Simulation summary

When Pb₄SnSSe₄ (space group C2/m, monoclinic) is calculated with optB88-vdW, the calculated lowest direct bandgap is 0.345 eV. Experimentally, InN (P63mc) has a volume of 15.39 Å³/atom (diffraction). We ran r2SCAN+rVV10 on indium mononitride (InN) (space group P6̄m2, hexagonal) and found that its volume is 13.0 A^3/atom. We ran PBEsol on Ge₅C (space group I4̄m2, tetragonal) and found that its DOS within ~0.2 eV of E_F is 0.116 states/eV per atom. When Mo₂WN₃ (space group P3̄m1, trigonal) is calculated with PBEsol, the DOS within ~0.4 eV of E_F is 0.453 states/eV per atom. When naquite (iron monosilicide) (+1% biaxial strain parallel to (111)) is calculated with PBEsol, the volume is 11.0 A^3/atom. When GaInS₂ (space group Pmn2₁, orthorhombic) is calculated with PET-MAD-S 1.6 (machine-learned potential) (remark: doubtful: it relaxed to a cell whose proportions differ from the given one's by over 8%), the heat of formation is -0.70 eV atom⁻¹. When PdCoB (space group Ima2, orthorhombic) is calculated with PET-OMat-S (machine-learned potential), the volume is 10.4 A^3/atom. We ran PBEsol on MoTiSi₂ (space group Pmn2₁, orthorhombic) ([001]–[100] shear strain: +4.5%) and found that its average distance from each atom to its closest neighbor is 2.480 angstrom, its smallest first-neighbour distance of titanium is 2.536 angstrom and its longest Ti–X distance (X = first-shell neighbor) is 2.662 angstrom. When Sn₃As₄ (space group P6₃/m, hexagonal) is calculated with PBE, the DOS within ~0.4 eV of E_F is 0.293 states/eV per atom, the C11 is 40.76 GPa, the C12 is 22.88 GPa, the C13 is 19.96 GPa, the C33 is 58.62 GPa and the C44 is -0.63 GPa. We ran PBE on iron(II) orthosilicate (Fe₂SiO₄) (space group Fmm2, orthorhombic) (remark: doubtful) and found that its DOS within ~0.4 eV of E_F is 0.451 states/eV per atom. When AlGaNAs (space group P3m1, trigonal) (+1% biaxial strain parallel to (0001)) is calculated with SevenNet-0 (machine-learned potential), the total energy per atom referenced to zero strain is 1.369 meV/atom and the mean in-plane stress σ_∥ (positive = tensile) is 1.289 GPa. We ran rev-vdW-DF2 on 2H-molybdenum(IV) telluride (-0.75% biaxial strain parallel to (0001)) and found that its strain along the (0001) plane normal is 0.383 %. As measured, Ga2La (P6/mmm) has a = 4.309, c = 4.425 Å (293 K, diffraction). When Ga₂La (space group P6/mmm, hexagonal) is calculated with PBEsol, the lattice parameter along the a axis is 4.274 angstrom, the cell length c is 4.378 angstrom, the crystal density is 6.675 g cm⁻³ and the average distance from each atom to its closest neighbor is 2.744 angstrom. We ran LDA on YVAs2 (space group P4/mmm) (-3% biaxial strain in the (001) plane) and found that its calculated energy gap is 0.00 eV. When L10 NiFe is calculated with PBEsol (remark: without LO-TO splitting), the highest Γ-point phonon frequency is 301 1/cm. We ran LDA on a 2D sheet of SnCd₂GeS₄ and found that its DOS within ~0.2 eV of E_F is 0.188 states/eV per atom.